First-principles data

[r²SCAN] monoclinic In8SiGe3O4 (C2, no. 5): volume = 22 Å³/atom
[r²SCAN] orthorhombic Ga2In3BAsSb5 (Pmm2, no. 25): volume = 29 Å³/atom
[LAK] rock salt AlP (Fm-3m, no. 225): volume = 16 Å³/atom
[r²SCAN] Sr2CaP2O8 (R-3m): volume = 12 Å³/atom
[Stillinger-Weber (force field)] wurtzite HgTe: volume = 34 Å³/atom; vs experimental value: HgTe (F-43m): volume 33.70 Å³/atom (diffraction)
[HSE06] monoclinic CsBC2F8 (P2_1/m, no. 11): volume = 16 Å³/atom; vs experimental value: volume 15.45 Å³/atom (diffraction)
[r2SCAN+D3(BJ)] stibnite (Sb2S3): volume = 24 Å³/atom; vs experimental value: volume 24.30 Å³/atom (diffraction)
[r²SCAN] monoclinic Ba5SrS4O2 (C2/m, no. 12): volume = 28 Å³/atom
[PET-MAD-S 1.6 (machine-learned potential)] trigonal Pb2SnSeTe2 (P3m1, no. 156): volume = 32 Å³/atom
[optB88-vdW] rhombohedral TaSe2 (R-3m, no. 166): volume = 23 Å³/atom; vs experimental value: TaSe2 (P63/mmc): volume 21.67 Å³/atom (diffraction)
[PBEsol] monoclinic Fe2AlCd11 (Cm, no. 8): volume = 19 Å³/atom
[PET-OMat-S+D3(BJ) (machine-learned potential)] rhombohedral Bi2Te3 (R3m, no. 160): volume = 34 Å³/atom; vs experimental value: Bi2Te3 (R-3m): volume 33.87 Å³/atom (diffraction)
[r2SCAN+rVV10] LuCuO2 (R-3m): volume = 14 Å³/atom
[PBEsol] ZrTiCo2Ge2 (Pmn21): volume = 14 Å³/atom
[r²SCAN] orthorhombic SrCaMgPBi (Cmc2_1, no. 36): volume = 29 Å³/atom
[PBEsol] hexagonal V3Se4 (P6_3/m, no. 176): volume = 18 Å³/atom; vs experimental value: V3Se4 (C2/m): volume 18.24 Å³/atom (diffraction)
[PBEsol] HfZrIrGa3 (R3m): volume = 16 Å³/atom
[PBEsol] monoclinic ordered Ba0.5Sr0.5Si2 (P2/m, no. 10): volume = 24 Å³/atom
[PET-OMAD-S (machine-learned potential)] orthorhombic KHg2AlS4 (I222, no. 23): volume = 25 Å³/atom
[r2SCAN+D3(BJ)] Zr3S5Te (P31m): volume = 25 Å³/atom
[PET-OMat-S (machine-learned potential)] tetragonal LuCo2Ge2 (I4/mmm, no. 139): volume = 15 Å³/atom
[MACE-MPA-0 (machine-learned potential)] tetragonal HfTi2Al2 (P4/mbm, no. 127): volume = 17 Å³/atom
[HSE06] Cu4Al2InGaO8 (C2/m): volume = 11 Å³/atom
[r²SCAN] monoclinic TiMo3Ge8 (Pm, no. 6): volume = 16 Å³/atom
[PET-OMAD-S (machine-learned potential)] rhombohedral Zr2B (R3m, no. 160): volume = 16 Å³/atom
[r2SCAN+D3(BJ)-ATM] TiV2N (P4/nmm): volume = 12 Å³/atom
[r2SCAN+D3(BJ)] BiSbSe3 (Pmn21): volume = 28 Å³/atom
[PBEsol] hexagonal Hf3CoNi2Al3 (P-62m, no. 189): volume = 15 Å³/atom
[r²SCAN] hexagonal Ca3ZnAl3Sn2 (P-62m, no. 189): volume = 23 Å³/atom
[PBEsol] rhombohedral Cs5AuAsP (R3m, no. 160): volume = 37 Å³/atom
[MACE-MPA-0 (machine-learned potential)] tetragonal Ca4CdCu3O8 (I4/mmm, no. 139): volume = 13 Å³/atom
[PBEsol] orthorhombic Na3Ba2CaSb2Bi (Amm2, no. 38): volume = 33 Å³/atom